Calculated properties

Within PBEsol, Ir2 La1 (space group Fd-3m) is found to have a phonon-limited resistivity at 300 K of 53 μΩ cm.

Within r2SCAN, face-centered cubic Ag is found to have a phonon-limited resistivity at 300 K of 2 μΩ cm. Experiment gives Ag (Fm-3m) a resistivity of 1.62 μΩ cm (fcc, 293 K).

Pt (space group Fm-3m) (+1.2% isotropic strain within the (001) plane) was studied in PBEsol, where its phonon-limited resistivity at 300 K equals 9 μΩ cm. Experiment gives unstrained Pt (fcc, Fm-3m) a resistivity of 9.83 μΩ cm (293 K).

Within PBEsol, RuPtAgGa (space group F-43m) is found to have a phonon-limited resistivity at 300 K of 22 μΩ cm.

Ru1 Sc1 (space group Pm-3m) (cell parameters taken from TiRu) was studied in r2SCAN, where its phonon-limited resistivity at 300 K equals 5 μΩ cm.

AlB2-type NbB2 (space group P6/mmm) was studied in PBEsol (remark: doubtful), where its phonon-limited resistivity at 300 K equals 9 μΩ cm. In experiments on it, the resistivity is 12 μΩ cm (298 K, probably sintered sample).

Within PBEsol, Al1 C1 Mo1 Nb1 (space group P-6m2) is found to have a phonon-limited resistivity at 300 K of 20 μΩ cm.

fcc Ca (space group Fm-3m) (-3% biaxial strain in the (001) plane) was studied in PBEsol, where its phonon-limited resistivity at 300 K equals 12 μΩ cm. Experiment gives unstrained Ca (fcc, Fm-3m) a resistivity of 3.43 μΩ cm.

Within r2SCAN, Ti2InC MAX phase is found to have a phonon-limited resistivity at 300 K of 12 μΩ cm. In the lab, it shows a resistivity of 20 μΩ cm (300 K).

Within r2SCAN, In3 La1 (space group Pm-3m) is found to have a phonon-limited resistivity at 300 K of 18 μΩ cm. In the lab, In3 La1 (Pm-3m) shows a resistivity of 15.7 μΩ cm (AuCu3 type, single crystal, 300 K, four-probe dc).

Within PBEsol, RuAl (space group Pm-3m) (on the lattice of RuSi) is found to have a phonon-limited resistivity at 300 K of 5 μΩ cm. When unstrained RuAl (Pm-3m) is measured, the resistivity is 14.3 μΩ cm (polycrystal, 300 K, van der Pauw).

Al1 C1 Nb1 W1 (space group P-6m2) was studied in r2SCAN, where its phonon-limited resistivity at 300 K equals 22 μΩ cm.

Be (space group P6_3/mmc) (+1.5% isotropic strain within the (10-10) plane) was studied in PBEsol, where its phonon-limited resistivity at 300 K equals 4 μΩ cm. In the lab, unstrained Be (hexagonal, P63/mmc) shows a resistivity of 4 μΩ cm.

Ag1 Ti1 (space group P4/nmm) was studied in PBEsol, where its phonon-limited resistivity at 300 K equals 16 μΩ cm.

C54-TiSi2 (+2% isotropic strain within the (001) plane) was studied in PBEsol, where its phonon-limited resistivity at 300 K equals 13 μΩ cm. As measured, unstrained TiSi2 (C54, Fddd) has a resistivity of 15 μΩ cm.

B1 NbC was studied in PBEsol, where its phonon-limited resistivity at 300 K equals 18 μΩ cm. In the lab, it shows a resistivity of 35 μΩ cm (298 K).